Computed values

orthorhombic V2WAl (Ama2) was studied in DFT-r2SCAN, where its atomic volume equals 14.2 Å³/atom.
tetragonal PbSbSe2F (P4/nmm) was studied in r²SCAN+rVV10, where its atomic volume equals 23.7 Å³/atom.
tetragonal UCdBi2 (P4/mmm) was studied in r²SCAN+rVV10, where its atomic volume equals 27.1 Å³/atom.
tetragonal BaMgGaGe2 (I-4m2) was studied in DFT-r2SCAN, where its atomic volume equals 23.9 Å³/atom.
Within DFT-r2SCAN, rhombohedral Li2PdPtH6 (R-3) is found to have an atomic volume of 8.6 Å³/atom.
Within DFT-r2SCAN, tetragonal TiFe12 (I4/mmm) is found to have an atomic volume of 12.6 Å³/atom.
Within DFT-r2SCAN, rhombohedral ScAu4ZnAl2 (R-3m) is found to have an atomic volume of 17.0 Å³/atom.
monoclinic Nd2O2(O2) (C2/m) was studied in DFT-r2SCAN, where its atomic volume equals 14.6 Å³/atom.
Within DFT-r2SCAN, tetragonal Y2Sc2CBi2 (I4/mmm) is found to have an atomic volume of 23.6 Å³/atom.
Within DFT-r2SCAN, hexagonal YMgIn (P-62m) is found to have an atomic volume of 25.4 Å³/atom.
tetragonal ordered Fe3Ge0.5Si0.5 (P4/mmm) was studied in DFT-r2SCAN, where its atomic volume equals 12.0 Å³/atom.
Within r²SCAN+U, quadruple perovskite EuCu3Fe4O12 is found to have an atomic volume of 10.1 Å³/atom. When it is measured, the volume is 10.02 Å³/atom (100 K, diffraction).
Within DFT-r2SCAN, orthorhombic GdWB4 (Pbam) is found to have an atomic volume of 10.7 Å³/atom.
Within DFT-r2SCAN, ScPO4 (P63mc) is found to have an atomic volume of 21.7 Å³/atom. Measurements on ScPO4 (I41/amd) find a volume of 10.43 Å³/atom (diffraction).
Within r²SCAN+rVV10, NiPSe3 (R-3) is found to have an atomic volume of 21.4 Å³/atom.
Cs4Pb3PuBr12 (C2/m) was studied in r²SCAN+U, where its atomic volume equals 41.2 Å³/atom.
Within DFT-r2SCAN, Fe15Ni (Pm-3m) is found to have an atomic volume of 11.6 Å³/atom.
Tl3UPu2Te6 (C2/m) was studied in r²SCAN+rVV10, where its atomic volume equals 35.6 Å³/atom.
Within r²SCAN+U, monoclinic K2InNpCl6 (C2/m) is found to have an atomic volume of 34.3 Å³/atom.
Within r²SCAN+U, rhombohedral K6Na2MnW6O24·12H2O (R-3m) is found to have an atomic volume of 12.0 Å³/atom. Experiment gives K6Na2MnW6O24·12H2O (R-3m) a volume of 11.97 Å³/atom (diffraction).
Within r²SCAN+rVV10, orthorhombic BaGdAgTe2Se (Cmcm) is found to have an atomic volume of 30.3 Å³/atom.
Within r²SCAN+U+rVV10, monoclinic RbCdMnCl5 (C2/c) is found to have an atomic volume of 28.3 Å³/atom.
monoclinic K3CePr2Se6 (C2/m) was studied in r²SCAN+rVV10, where its atomic volume equals 31.0 Å³/atom.
W3FeB3 (Cmcm) was studied in DFT-r2SCAN, where its atomic volume equals 10.3 Å³/atom.